Simulation summary

Calculations on Sn$_2$OH$_2$ (C2/m, monoclinic) ((010) plane strained biaxially by +0.75%) with rev-vdW-DF2 yield a hole mass (harmonic mean over directions) of 0.308 m_e, an energy relative to the unstrained cell of 0.088 meV/atom and a mean in-plane stress, positive in tension of 0.396 GPa. With EAM (force field), we obtain for CoPdNi$_2$ (Pmm2, orthorhombic) (remark: without LO-TO splitting) a highest zone-center phonon frequency of 278 cm-1. With LDA, we obtain for Ti$_6$AlSiC$_4$ (P$\bar{6}$m2, hexagonal) (uniaxial strain ∥ [11$\bar{2}$0]: -3%) a computed band gap of 0.00 eV. Calculations on SnSi$_5$C$_4$Ge$_2$ (P3m1, trigonal) ((10$\bar{1}$0) plane strained biaxially by +3%) with PBE yield a lattice constant c of 17.88 Å, a density of 4.112 g/cm³, a mean distance to the nearest neighbour of 2.014 Å, a shortest distance from Ge to its first shell of neighbours of 2.306 Å, a longest distance from Ge to its first shell of neighbours of 2.480 Å and a strain normal to the (10-10) plane of -2.023 %. Calculations on NbPtSe$_2$Te$_2$ (P2/m, monoclinic) with PBE+D3(BJ) yield a formation energy of -0.33 eV/atom. With MACE-MPA-0 (machine-learned potential), we obtain for SrCa$_3$F$_8$ (Pm$\bar{3}$m, cubic) (uniaxial strain ∥ [111]: +2%) an energy relative to the unstrained cell of 1.278 meV/atom and a uniaxial stress, positive in tension of 1.366 GPa. With r2SCAN, we obtain for θ-CuGa2 (P4/mmm) (+4.5% biaxial strain in the (001) plane) a lowest optical phonon at the zone centre (negative if imaginary) of 82.33 cm⁻¹. With PBEsol, we obtain for B1 SiC a density of states within about 0.2 eV of the Fermi level of 0.150 states/eV per atom and a mean Fermi velocity of 5.142 10⁵ m/s. With PBEsol, we obtain for ScInO$_3$ (R3c, rhombohedral) ((10$\bar{1}$0) plane strained biaxially by -1%) a computed smallest direct gap of 2.895 eV. Calculations on SnSiGe2 (P3m1) (-0.8% biaxial strain in the (0001) plane) with GFN1-xTB (tight binding) yield a volume of 25.2 Å³/atom. With LDA, we obtain for tetragonal TaRu ((001) plane strained biaxially by +2%) a volume of 15.4 Å³/atom. Experimentally, unstrained TaRu (P4/mmm) has a volume of 15.37 Å³/atom (diffraction). Calculations on Pt6SnSi (P4/mmm) (at 1.5 GPa) with vdW-DF-cx yield a computed band gap of 0.00 eV. Calculations on MgZnO$_2$ (Imma, orthorhombic) with rigid-ion Morse (force field) yield a volume of 9.3 Å³/atom. With PBEsol, we obtain for SiSnO$_4$ (P$\bar{4}$m2, tetragonal) a mean electron effective mass of 0.23 m_e. With PBE+D3, we obtain for GaB$_{12}$C$_2$ (R$\bar{3}$m, rhombohedral) (uniaxial strain ∥ [0001]: -2.4%) (remark: doubtful: the average over energy may be far from the value at the Fermi level itself, and can even change the other way) a density of states within about 0.4 eV of the Fermi level of 0.124 states/eV per atom. With r2SCAN, we obtain for Ru$_4$SiGe (P$\bar{6}$m2, hexagonal) a net magnetic moment of 0.43 μB/atom. With AM05, we obtain for CuAu-I ordered InGaAs$_2$ (uniaxial strain ∥ [110]: +1.5%) an energy relative to the unstrained cell of 0.978 meV/atom and a uniaxial stress, positive in tension of 0.894 GPa. With PBE, we obtain for VPd$_2$Pb (Fm$\bar{3}$m, cubic) (cell parameters taken from VNi$_2$Pb) a mean distance to the nearest neighbour of 2.673 Å and a mean distance from the Pd site to its 8 nearest neighbours of 2.673 Å. With r2SCAN, we obtain for Ruddlesden-Popper Sr$_2$TiO$_4$ a lattice constant a of 3.894 Å, a lattice constant c of 12.61 Å, a density of 4.985 g/cm³, a mean distance to the nearest neighbour of 2.112 Å, a shortest distance from O to its first shell of neighbours of 1.947 Å and a longest distance from O to its first shell of neighbours of 1.991 Å. In experiments on it, a = 3.884, c = 12.6 Å (K2MgF4 type) and the density is 4.7 g/cm³. With GFN1-xTB (tight binding), we obtain for Ga$_7$AlP$_6$Sb$_2$ (Pm, monoclinic) ((001) plane strained biaxially by -1%) a volume of 23.3 Å³/atom. With PBE+D3(BJ), we obtain for 3R-MoS$_2$ (R3m, rhombohedral) (uniaxial strain ∥ [11$\bar{2}$0]: +2.4%) a volume of 17.4 Å³/atom. When unstrained MoS2 (R3m) is measured, the volume is 17.61 Å³/atom (diffraction). With r2SCAN+D3(BJ), we obtain for Li$_2$O (Fm$\bar{3}$m, cubic) ((001) plane strained biaxially by +2.4%) (remark: doubtful) a lowest optical phonon at the zone centre (negative if imaginary) of 448.4 cm⁻¹. With rev-vdW-DF2, we obtain for CrFeCl$_4$ (Cm, monoclinic) (cell parameters taken from CrFeBr$_4$) a density of states within about 0.2 eV of the Fermi level of 0.767 states/eV per atom, a spin polarisation near the Fermi level of -54.38 % and a largest spin moment on one atom of 3.645 μB. Calculations on GaAlP2 (P3m1) with GFN1-xTB (tight binding) yield a volume of 22.0 Å³/atom. With HSE06@PBE, we obtain for AlInN$_2$ (Pmma, orthorhombic) a computed band gap of 1.66 eV. In experiments on Al0.5In0.5N (alloy, wurtzite, P63mc), the optical gap is 2.56 eV (film, sputtered on sapphire, degenerate n-type 10^20-10^21 cm-3, Burstein-Moss shifted). Calculations on TiV$_2$NbO$_8$ (Pm, monoclinic) ((010) plane strained biaxially by -2%) with PBEsol yield a longest distance from V to its first shell of neighbours of 1.993 Å and a strain normal to the (010) plane of 1.199 %. With PET-MAD-S 1.6 (machine-learned potential), we obtain for a sheet of FePTe$_3$ (uniaxial strain of +1% in the sheet plane, transverse to the shortest primitive vector) an energy relative to the unstrained cell of 0.736 meV/atom and a uniaxial stress, positive in tension of 0.639 N/m. Calculations on AlBN$_2$ (Cm, monoclinic) ((100) plane strained biaxially by -0.8%) with PBEsol yield a static dielectric constant of 9.4. Calculations on Ti$_3$TlNi$_4$O$_{12}$ (R$\bar{3}$, rhombohedral) with r2SCAN yield a largest spin moment on one atom of 1.580 μB. With r2SCAN, we obtain for Sc$_3$AlN$_4$ (Pm, monoclinic) (cell parameters taken from In$_3$AlN$_4$) (remark: doubtful) a mean electron effective mass of 1.39 m_e. Calculations on V$_2$Al (P4$_2$/mnm, tetragonal) ((001) plane strained biaxially by -1.2%) with r2SCAN yield a density of states within about 0.4 eV of the Fermi level of 0.859 states/eV per atom, an energy relative to the unstrained cell of 4.003 meV/atom and a mean in-plane stress, positive in tension of -3.906 GPa. Calculations on ZrGe2SiTe8 (C2/m) with SevenNet-0 (machine-learned potential) (remark: doubtful: it relaxed to a cell whose proportions differ from the given one's by over 8%; without LO-TO splitting) yield a highest zone-center phonon frequency of 174 cm-1.